Q: What does DFT (r2SCAN) give for GeSb2Se4 in I-4m2 (at 0.5 GPa)?
A: The average volume per atom is 26 Å3/atom.

Q: What does rSCAN give for MgCdTi4O8 in F-43m?
A: The net magnetic moment μ is 0.3 Bohr magnetons per atom.

Q: What does RPBE give for N$_6$Sc$_5$Y in C2/m (remark: doubtful: it includes the strain energy of another functional's geometry)?
A: The E$_f$ is -1.9 eV atom⁻¹.

Q: What does DFT (PBE) give for AuITe$_2$ in Pmma?
A: The average volume per atom is 32 Å3/atom.
In experiments on it, the volume is 30.24 Å³/atom (diffraction).

Task: estimate the DFT (PBE) result for ordered HgSe$_{0.5}$Te$_{0.5}$ in P3m1.
Answer: E$_f$ -0.2 eV atom⁻¹

Q: What does WC give for NiPdZr$_2$ in P4/mmm?
A: The average volume per atom is 17 Å3/atom.

Q: What does vdW-DF-cx give for B1 hafnium carbide?
A: The calculated energy band gap is 0.0 eV.

Q: What does DFT (LDA) give for SnGe3Se3Te in Pm?
A: The hole conductivity effective mass (directional harmonic mean) is 0.325 m0.

Q: What does DFT (r2SCAN) give for HfO$_6$Sr$_2$Zr in P2$_1$/c (ε$_{biax}$ = +2.4% in the (001) plane)?
A: The average volume per atom is 14 Å3/atom.

Task: estimate the DFT (r2SCAN) result for Al1 Bi2 O6 Sc1 in P4/mmm.
Answer: electron effective mass m* 0.20 m0

Task: estimate the PBE+D3(BJ) result for Cl$_2$N$_2$TiZr in Pmm2.
Answer: incompressibility 44 GPa

Task: estimate the DFT (PBE) result for O$_{10}$P$_4$SbTa in Pc (remark: doubtful).
Answer: hole conductivity effective mass (directional harmonic mean) 1.688 m0

Task: estimate the GW (G0W0@PBE) result for lithium thiogallate in P3m1.
Answer: calculated energy band gap 2.1 eV
In the lab, LiGaS2 (Pna21) shows a band gap of 4.15 eV.

Task: estimate the SCAN result for C$_2$HfSi in P3m1.
Answer: electron effective mass m* 0.37 m0

Q: What does LAK give for CdCoO$_2$ in P$\bar{4}$m2 (remark: doubtful)?
A: The density of electronic states g(E) within roughly 0.4 eV on either side of the Fermi level is 0.198 states/eV per atom.

Task: estimate the MS2 result for AlCuNi in P3m1 (ε$_{biax}$ = +3.6% in the (10$\bar{1}$0) plane).
Answer: density of states at the Fermi energy 0.524 states/eV per atom and mean magnitude of the group velocity on the Fermi surface 4.956 10⁵ m/s

Q: What does DFT (PBEsol) give for HfZrSe4 in I-4m2 (+2.25% biaxial strain in the (001) plane)?
A: The elastic strain energy is 15.46 meV atom⁻¹ and the ⟨σ$_∥$⟩ (tension positive) is 4.159 GPa.

Q: What does WC give for MnNbP$_2$ in P$\bar{3}$m1 (at 1.5 GPa)?
A: The net magnetic moment μ is 0.5 Bohr magnetons per atom.

Q: What does RPBE give for Ruddlesden-Popper barium orthostannate (remark: without LO-TO splitting)?
A: The highest-frequency Γ mode without LO–TO splitting is 549 1/cm.

Task: estimate the PBE+U result for Cs4NiO3 in P-1.
Answer: average volume per atom 27 Å3/atom

Task: estimate the PBEsol+D3(BJ) result for Li2MgGeO4 in C2/m.
Answer: average volume per atom 9 Å3/atom

Task: estimate the PET-OMAD-S (machine-learned potential) result for WMo3Ir2Pt2 in Pmm2 (+2.4% uniaxial strain along [010]).
Answer: average volume per atom 15 Å3/atom

Q: What does MACE-MPA-0 (machine-learned potential) give for CoFe$_2$Mn in P$\bar{6}$m2?
A: The average volume per atom is 11 Å3/atom.

Task: estimate the DFT (LDA) result for Ge4S2SeTe in Pm (+2% biaxial strain in the (001) plane, other dimensions held).
Answer: electron effective mass m* 0.24 m0

Task: estimate the MACE-MPA-0 (machine-learned potential) result for WIr2Al in Fm-3m.
Answer: E$_f$ -0.2 eV atom⁻¹

Task: estimate the DFT (PBE) result for AsMn$_2$O$_6$Sb in R3m (ε$_{biax}$ = +3% in the (0001) plane, all other strains zero) (remark: doubtful).
Answer: elastic strain energy 17.69 meV atom⁻¹

Task: estimate the rev-vdW-DF2 result for HgS$_2$Sn in P4mm.
Answer: average volume per atom 25 Å3/atom

Task: estimate the DFT (r2SCAN) result for an isolated sheet of GeSSe (remark: doubtful).
Answer: EA 5.5 eV

Q: What does DFT (PBE) give for CoNi$_2$O$_6$Te in R3 (applied [11$\bar{2}$0]–[0001] shear of +3%)?
A: The net magnetic moment μ is 0.3 Bohr magnetons per atom.

Task: estimate the SevenNet-l3i5 (machine-learned potential) result for silver phosphide in P6$_3$/mmc.
Answer: lowest optical phonon frequency at Γ (imaginary shown as negative) -93.97 1/cm

Task: estimate the PBE+D3(BJ) result for Ag$_7$In$_3$ in P3m1 (ε$_{biax}$ = -1.5% in the (0001) plane).
Answer: strain perpendicular to the (0001) plane 1.374 %

Q: What does DFT (r2SCAN) give for ordered W$_{0.5}$Mo$_{0.5}$S$_3$ in P4/mmm?
A: The average volume per atom is 25 Å3/atom.